Compound	Symmetry	System	experiment	Method	Atomic volume [Å³/atom]
wurtzite AlN	P63mc	-2.4% biaxial strain in the (10-10) plane	unstrained AlN (P63mc): volume = 10.43 Å³/atom (diffraction)	GGA-PBEsol	10.1
Pt3NiGe2Si2	Pm	(001) biaxial strain, ε = +2.4%	-	PET-OMat-S (machine-learned potential)	15.6